V2Cr2GaSnC2 (P-3m1), 2 + 2 superlattice by PET-OMat-S (machine-learned potential) => volume 12 Å³/atom
Hf2ZrTaW4Si4 (Amm2), 1 + 1 superlattice by r2SCAN meta-GGA => volume 16 Å³/atom
calcium manganese oxide CaMnO2 (Pmmn, no. 59), 2 + 2 superlattice by rigid-ion Morse (force field) => volume 12 Å³/atom
CsAuSeS (P2/m), 4 + 4 superlattice by MACE-MPA-0 (machine-learned potential) => volume 33 Å³/atom
BaSrGaNbO6 (F-43m, no. 216), 1 + 1 superlattice by HSE06 hybrid DFT => volume 13 Å³/atom
Hf2Ru2SiGe (P-6m2, no. 187), 2 + 2 superlattice by r2SCAN meta-GGA => volume 16 Å³/atom
Hg2SeS (P-4m2), 1 + 1 superlattice by Stillinger-Weber (force field) => volume 27 Å³/atom
hafnium zirconium germanide HfZrGe2 (Pmc21, no. 26), 2 + 2 superlattice by SevenNet-l3i5 (machine-learned potential) => volume 19 Å³/atom
LaCuInGa2 intermetallic (Imm2, no. 44) by r2SCAN meta-GGA => volume 21 Å³/atom
Ir3Rh3Sn2 intermetallic (R-3m, no. 166), 2 + 2 superlattice by r2SCAN meta-GGA => volume 15 Å³/atom
WNi3 intermetallic (P4/mmm, no. 123) by MACE-MPA-0 (machine-learned potential) => volume 12 Å³/atom
cesium lutetium telluride CsLuTe2 (R-3m, no. 166) by HSE06 hybrid DFT => volume 39 Å³/atom
CoRhPt4 intermetallic (Cmme, no. 67), 2 + 2 superlattice by r2SCAN meta-GGA => volume 15 Å³/atom
cobalt nickel silicide CoNiSi2 (Pmm2, no. 25), 3 + 3 superlattice by PET-OMat-S (machine-learned potential) => volume 11 Å³/atom
niobium arsenide NbAs2 (C2/m, no. 12) by LAK => volume 19 Å³/atom; vs experiment: volume 18.01 Å³/atom (295 K, diffraction)
YbPdSb (F-43m) by DFT (PBEsol) => volume 23 Å³/atom; vs experiment: volume 22.42 Å³/atom (diffraction)